Formula & Space group & System & Theory & Remark & Result & measured \\
\hline
ZnIn2SnAs4 & I-42m & P substituting for As, 1 in 16 & DFT-HSE06 & - & calculated widest gap near the Fermi level 0.564 eV; calculated gap between filled and empty levels 0.564 eV & - \\
Sb2AsS2 & C2/m & Zn-for-S substitution (3-fold site), 25% Zn & optB88-vdW & - & calculated widest gap near the Fermi level 0.234 eV; calculated gap between filled and empty levels 0.234 eV & - \\
Zn2Cd2SSe3 & Amm2 & Bi-for-Se substitution (site 2 of 2), 1 in 12 & r2SCAN+D3(BJ) & - & calculated widest gap near the Fermi level 0.224 eV; calculated gap between filled and empty levels 0.224 eV & - \\
VZrI6 & P-31m & Se-for-I substitution, 1 in 18 & B1WC & not the ground state & calculated widest gap near the Fermi level 1.458 eV; calculated gap between filled and empty levels 1.458 eV; net spin moment of the cell 8 μB; largest spin moment on one atom 2.537 μB & - \\
Sc2Ba2O5 & Pbam & - & DFT-r2SCAN & - & calculated widest gap near the Fermi level 3.138 eV; calculated gap between filled and empty levels 3.138 eV & - \\
SnTl2MgTe4 & I-42m & Ga-for-Sn substitution, 1 in 4 & DFT-HSE06 & - & calculated widest gap near the Fermi level 0.853 eV; calculated gap between filled and empty levels 0.000 eV & - \\
PdSi7O16 & P1 & middle pair & HSEsol & - & calculated widest gap near the Fermi level 2.105 eV; calculated gap between filled and empty levels 1.535 eV; net spin moment of the cell 2 μB; largest spin moment on one atom 0.770 μB & - \\
ferroelectric LiNbO3 & R3c & - & DFT (LDA) & - & calculated widest gap near the Fermi level 3.328 eV; calculated gap between filled and empty levels 3.328 eV & band gap = 4.0 eV (approximate value) \\
InCu2LaO4 & P-3m1 & neutral O monovacancy (site 2 of 2), 32-atom cell & DFT-PBEsol & - & calculated widest gap near the Fermi level 0.942 eV; calculated gap between filled and empty levels 0.942 eV & - \\
BiSF & Pnma & Sn-for-Bi substitution, 1 in 8 & r2SCAN+D3(BJ) & - & calculated widest gap near the Fermi level 1.002 eV; calculated gap between filled and empty levels 0.238 eV & - \\
Zn4MgO5 & Immm & - & DFT-HSE06 & - & calculated widest gap near the Fermi level 3.130 eV; calculated gap between filled and empty levels 3.130 eV & Mg0.2Zn0.8O (wurtzite, P63mc): band gap = 3.58 eV (film, 300 K, UV-Vis transmittance and reflectance) \\
Cd7ZnSe5Te3 & P3m1 & neutral Te vacancy (site 3 of 3), 48-atom cell & DFT-HSE06 & - & calculated widest gap near the Fermi level 1.012 eV; calculated gap between filled and empty levels 1.012 eV & - \\
Pb7S4Se3 & P1 & Te-for-Se substitution (site 2 of 3), 1 in 6 & DFT-HSE06 & - & calculated widest gap near the Fermi level 0.694 eV; calculated gap between filled and empty levels 0.694 eV & - \\
Si7C4Ge3 & R3 & N substituting for C (site 2 of 2), 12.5% N & DFT-PBEsol & - & calculated widest gap near the Fermi level 0.487 eV; calculated gap between filled and empty levels 0.000 eV & - \\
Co5Nb4Sb5 & I-4 & neutral Sb antisite on the Co site (7-fold site), 28-atom cell & DFT-r2SCAN & doubtful: the moment doesn't fit the electron count, so bands are partly filled on this k-mesh & calculated widest gap near the Fermi level 0.243 eV; calculated gap between filled and empty levels 0.000 eV & - \\
WBaO4 & C2/c & Se-for-W substitution, 1 in 4 & DFT-HSE06 & - & calculated widest gap near the Fermi level 6.506 eV; calculated gap between filled and empty levels 6.506 eV & - \\
GaAlBP3 & P3m1 & As substituting for P (next to 1 B), 1 in 27 & HSEsol & - & calculated widest gap near the Fermi level 1.562 eV; calculated gap between filled and empty levels 1.562 eV & - \\
Zn3CdS3Se & P3m1 & - & N12-SX & - & calculated widest gap near the Fermi level 2.613 eV; calculated gap between filled and empty levels 2.613 eV & - \\
Cs3As2Cl9 & P-3m1 & - & DD-RSH-CAM & - & calculated widest gap near the Fermi level 4.560 eV; calculated gap between filled and empty levels 4.560 eV & - \\
ZnTa2O6 & P42/mnm & Ge substituting for Ta, 1 in 8 & DFT-r2SCAN & - & calculated widest gap near the Fermi level 3.405 eV; calculated gap between filled and empty levels 0.000 eV & undoped ZnTa2O6 (Pbcn): band gap = 4.36 eV \\
antifluorite Mg2C & - & Pd-for-Mg substitution, 2.5% Pd & DFT-PBEsol & doubtful: the moment doesn't fit the electron count, so bands are partly filled on this k-mesh & calculated widest gap near the Fermi level 0.694 eV; calculated gap between filled and empty levels 0.000 eV & - \\
AlIn3As3Sb & Pm & neutral As antisite on the Al site, 32-atom cell & evGW@r2SCAN & - & calculated widest gap near the Fermi level 0.718 eV; calculated gap between filled and empty levels 0.718 eV & - \\
Al4In2As3Sb3 & P3m1 & - & DFT-HSE06 & - & calculated widest gap near the Fermi level 0.420 eV; calculated gap between filled and empty levels 0.420 eV & - \\
Zn2HgMg2S5 & Cm & - & DFT-r2SCAN & - & calculated widest gap near the Fermi level 1.648 eV; calculated gap between filled and empty levels 1.648 eV & - \\
zircon-type ScVO4 & I41/amd & In substituting for Sc, 1 in 8 & DFT (LDA) & - & calculated widest gap near the Fermi level 2.605 eV; calculated gap between filled and empty levels 2.605 eV & undoped ScVO4 (I41/amd): optical gap = 3.49 eV (77 K, lowest band of the luminescence excitation spectrum) \\
Ba2BiTaO6 & R-3 & - & B3LYP & - & calculated widest gap near the Fermi level 3.996 eV; calculated gap between filled and empty levels 3.996 eV & Ba2BiTaO6 (R-3): band gap = 3.2 eV (film, 40 nm, optical absorption) \\
CuLa3O6 & Cmc2_1 & neutral interstitial La, 40-atom cell & BEEF-vdW & - & calculated widest gap near the Fermi level 2.252 eV; calculated gap between filled and empty levels 0.284 eV & - \\
beta-InSe & P6_3/mmc & Co-for-Se substitution, 6.25% Co & MGGAC & - & calculated widest gap near the Fermi level 0.701 eV; calculated gap between filled and empty levels 0.000 eV & undoped InSe (P63/mmc): band gap = 1.34 eV (single crystal, 17 K, optical absorption edge) \\
MoWSeTe3 & P-6m2 & Nb-for-W substitution (next to 6 Te), 1 in 6 & DFT-HSE06 & - & calculated widest gap near the Fermi level 0.391 eV; calculated gap between filled and empty levels 0.000 eV & - \\
2H-CuAlO2 & P63/mmc & Fe substituting for Al, 1 in 8 & DFT-HSE06 & doubtful & calculated widest gap near the Fermi level 1.282 eV & - \\
Cu2AgLaF8 & C2 & Au-for-Cu substitution (site 2 of 2), 1 in 4 & TASK & - & calculated widest gap near the Fermi level 3.676 eV; calculated gap between filled and empty levels 0.000 eV & - \\
AgAlSe2 & P-4m2 & Ga substituting for Al, 1 in 8 & DD-r2SCANH & - & calculated widest gap near the Fermi level 2.113 eV; calculated gap between filled and empty levels 2.113 eV & undoped AgAlSe2 (chalcopyrite, I-42d): band gap = 2.55 eV \\